First-principles data

r²SCAN run on MgAg2Al2 (space group P-1) finished: unit cell dimension a = 3.006 Å, b-axis length = 4.481 Å, c lattice constant = 6.952 Å, crystal density = 5.619 g/cm3, average nearest-neighbor distance ⟨dNN⟩ = 2.724 Å, mean nearest-neighbour (NN) distance of silver for a coordination number of 11 = 2.876 Å
HSE06 run on Ag2CaO4 (space group I41/a, tetragonal), Ag-site Pd, substituted fraction x = 1/8 finished: unit cell dimension a = 5.964 Å, c lattice constant = 9.999 Å, mean dopant–neighbour distance over the 4 closest atoms = 1.944 Å, volume change per atom = 0.016 %
HSE06 run on andalusite (Al2SiO5), Al-site Ni (6-fold site), substituted fraction x = 1/8 finished: unit cell dimension a = 7.822 Å, b-axis length = 7.916 Å, c lattice constant = 5.556 Å, mean dopant–neighbour distance over the 6 closest atoms = 1.976 Å, volume change per atom = 0.655 %
HSE06 run on celestine (SrSO4) (space group Pnma) finished: unit cell dimension a = 8.377 Å, b-axis length = 5.413 Å, c lattice constant = 6.905 Å, crystal density = 3.897 g/cm3, average nearest-neighbor distance ⟨dNN⟩ = 1.646 Å, smallest interatomic separation = 1.457 Å [observed: a = 8.377, b = 5.35, c = 6.873 Å (diffraction, on the paper's own axes), density 3.96 g/cm³ (288 to 298 K)]
r²SCAN run on AuLaOS (space group Cmme, orthorhombic) finished: unit cell dimension a = 5.858 Å, b-axis length = 5.871 Å, c lattice constant = 9.090 Å
r²SCAN run on Ag2HgSnS2Se2 (space group C2), Te substituting for Se, 1 in 8 finished: unit cell dimension a = 13.51 Å, b-axis length = 5.891 Å, c lattice constant = 5.929 Å, mean dopant–neighbour distance over the 4 closest atoms = 2.789 Å, volume change per atom = 1.070 %
HSE06 run on ordered Rb0.5K0.5AuS (space group Amm2, orthorhombic), S-site As (6-fold site), substituted fraction x = 1/8 finished: unit cell dimension a = 6.978 Å, b-axis length = 6.606 Å, c lattice constant = 8.027 Å, mean dopant–neighbour distance over the 2 closest atoms = 2.406 Å, volume change per atom = 1.230 %
r²SCAN run on CaAu10Ag2 (space group P-1) finished: unit cell dimension a = 5.625 Å, b-axis length = 7.127 Å, c lattice constant = 7.282 Å
r²SCAN run on PtIrTe6 (space group R-3, rhombohedral), Ir-site Mn, substituted fraction x = 1/4 finished: unit cell dimension a = 6.630 Å, c lattice constant = 16.27 Å, mean dopant–neighbour distance over the 6 closest atoms = 2.656 Å, volume change per atom = 0.566 %
r²SCAN run on NaCl-type MgSe, Mg-site Cd, substituted fraction x = 1/27 finished: unit cell dimension a = 5.483 Å, mean dopant–neighbour distance over the 6 closest atoms = 2.792 Å, volume change per atom = 0.536 %
HSE06+D3 run on Zr2SnS6 (space group P-3m1), Te substituting for S (site 3 of 3), 1 in 24 finished: unit cell dimension a = 3.668 Å, c lattice constant = 18.35 Å, mean dopant–neighbour distance over the 3 closest atoms = 2.886 Å, volume change per atom = 2.097 %
r²SCAN run on Ir3Ca5O12 (space group P-62m, hexagonal) finished: unit cell dimension a = 9.397 Å, c lattice constant = 3.212 Å [observed: a = 9.421, c = 3.194 Å (hexagonal spin-chain, single crystal, single-crystal X-ray diffraction)]
PBEsol run on Ir2FeNb (space group P4/mmm, tetragonal), Nb-site Ta, substituted fraction x = 1/8 finished: unit cell dimension a = 3.831 Å, c lattice constant = 3.770 Å, mean dopant–neighbour distance over the 12 closest atoms = 2.695 Å, volume change per atom = 0.017 %
PBEsol run on CoPt3 (space group Pm-3m), Ni substituting for Co, 1 in 8 finished: unit cell dimension a = 3.829 Å, mean dopant–neighbour distance over the 12 closest atoms = 2.712 Å, volume change per atom = -0.114 %
r²SCAN run on SrAg3Ga (space group I4mm) finished: unit cell dimension a = 4.775 Å, c lattice constant = 9.950 Å, crystal density = 7.041 g/cm3, average nearest-neighbor distance ⟨dNN⟩ = 2.733 Å, smallest interatomic separation = 2.543 Å
r²SCAN run on RhRu4Sc5 (space group P4/mmm, tetragonal), Sc-site Nb (site 2 of 3), substituted fraction x = 1/20 finished: unit cell dimension a = 3.195 Å, c lattice constant = 15.95 Å, mean dopant–neighbour distance over the 8 closest atoms = 2.710 Å, volume change per atom = -0.224 %
r²SCAN run on BiCu2O4 (space group C2/c, monoclinic), Bi-site Te, substituted fraction x = 1/4 finished: unit cell dimension a = 8.217 Å, b-axis length = 9.784 Å, c lattice constant = 5.694 Å, mean dopant–neighbour distance over the 8 closest atoms = 2.370 Å, volume change per atom = -0.715 %
r²SCAN run on ordered Hg0.5Zn0.5Se0.5Te0.5 (space group P1, triclinic), Zn-site Cu (next to 2 Se and 2 Te), substituted fraction x = 1/8 finished: unit cell dimension a = 4.308 Å, b-axis length = 7.462 Å, c lattice constant = 7.516 Å, mean dopant–neighbour distance over the 4 closest atoms = 2.483 Å, volume change per atom = -0.937 %
r²SCAN run on ZnAg5Sb (space group P4/mmm, tetragonal), Zn-site Ni, substituted fraction x = 1/4 finished: unit cell dimension a = 4.027 Å, c lattice constant = 8.233 Å, mean dopant–neighbour distance over the 12 closest atoms = 2.825 Å, volume change per atom = -0.808 %
r²SCAN run on In6PAs3Sb2 (space group P-4m2), Pb substituting for In (next to 4 As), 1 in 12 finished: unit cell dimension a = 4.431 Å, c lattice constant = 18.79 Å, mean dopant–neighbour distance over the 4 closest atoms = 2.808 Å, volume change per atom = 1.918 %
r²SCAN run on Tl2InBiBr6 (space group R3), I substituting for Br (site 2 of 2), 1 in 18 finished: unit cell dimension a = 8.155 Å, c lattice constant = 20.73 Å, mean dopant–neighbour distance over the 4 closest atoms = 3.372 Å, volume change per atom = 0.762 %
HSE06 run on Al5P2Sb3 (space group R3m) finished: unit cell dimension a = 4.162 Å, c lattice constant = 51.17 Å, crystal density = 3.647 g/cm3, average nearest-neighbor distance ⟨dNN⟩ = 2.490 Å, smallest interatomic separation = 2.374 Å
r²SCAN run on chalcopyrite AlCuSe2, Cu-site Na, substituted fraction x = 1/8 finished: unit cell dimension a = 5.663 Å, c lattice constant = 11.05 Å, mean dopant–neighbour distance over the 4 closest atoms = 2.657 Å, volume change per atom = 2.448 %
PBEsol run on Y8Si3PTe4 (space group R-3m), Hf substituting for Y (next to 3 Si and 3 Te), 1 in 16 finished: unit cell dimension a = 8.246 Å, c lattice constant = 20.85 Å, mean dopant–neighbour distance over the 6 closest atoms = 2.859 Å, volume change per atom = -1.435 %
r2SCAN+D3(BJ) run on MoNbS3Se (space group P1, triclinic), Se-site Sb, substituted fraction x = 1/6 finished: unit cell dimension a = 3.251 Å, b-axis length = 5.695 Å, c lattice constant = 6.475 Å, mean dopant–neighbour distance over the 3 closest atoms = 2.932 Å, volume change per atom = 0.142 %
r²SCAN run on ordered Hg0.2Zn0.8S0.4Te0.6 (space group Cm, monoclinic), Zn-site Au (site 1 of 4), substituted fraction x = 1/12 finished: unit cell dimension a = 14.02 Å, b-axis length = 4.089 Å, c lattice constant = 10.35 Å, mean dopant–neighbour distance over the 4 closest atoms = 2.662 Å, volume change per atom = 0.138 %
HSE06 run on Cu2Ba3Cs2Sb2S10 (space group P-1, triclinic) finished: unit cell dimension a = 7.483 Å, b-axis length = 8.979 Å, c lattice constant = 9.432 Å
r²SCAN run on AlY3O (space group R-3m, rhombohedral) finished: unit cell dimension a = 6.671 Å, c lattice constant = 8.185 Å, crystal density = 4.891 g/cm3, average nearest-neighbor distance ⟨dNN⟩ = 2.555 Å, mean nearest-neighbour (NN) distance of oxygen for a coordination number of 6 = 2.360 Å
r²SCAN run on elpasolite NiNaRb2F6, Ni-site Pt, substituted fraction x = 1/4 (remark: doubtful: two programs disagree under PBEsol) finished: unit cell dimension a = 8.417 Å, volume change per atom = 1.759 %
r²SCAN run on TiMoC (space group I41md), W substituting for Mo, 1 in 10 finished: unit cell dimension a = 4.248 Å, c lattice constant = 8.571 Å, mean dopant–neighbour distance over the 3 closest atoms = 2.090 Å, volume change per atom = -0.066 %
r²SCAN run on Sc5SiS5 (space group C2/m), Lu substituting for Sc (site 1 of 3), 1 in 20 finished: unit cell dimension a = 11.80 Å, b-axis length = 5.263 Å, c lattice constant = 7.428 Å, mean dopant–neighbour distance over the 6 closest atoms = 2.680 Å, volume change per atom = 0.642 %
r²SCAN run on RhNb (space group P4/mmm, tetragonal), Nb-site Mn, substituted fraction x = 1/16 finished: unit cell dimension a = 2.839 Å, c lattice constant = 3.834 Å, mean dopant–neighbour distance over the 12 closest atoms = 2.697 Å, volume change per atom = -1.160 %